DFT results

Formula  Space group  Case  Theory  Result  observed
CdI2  -  sheet, +1% biaxial strain in its plane  HSE06@PBE  ionization potential 7.01 eV  -
alpha-silver(II) fluoride  -  uniaxial [100] strain of -1%  rev-vdW-DF2  calculated energy gap 0.00 eV  unstrained AgF2 (alpha-AgF2, Pbca): band gap 2.2 eV (ceramic, spectroscopic ellipsometry)
TiAl2NbCo8  R3m  -  PBE+rVV10L  magnetization M 0.47 μB per atom  -
double perovskite Ba2ScNbO6  -  +1.6% (001) biaxial strain, out-of-plane dimension fixed  PBEsol  average nearest-neighbor distance 2.198 Å; shortest Sc nearest-neighbour distance 2.102 Å; distance from Sc to its farthest first-shell neighbor 2.148 Å  -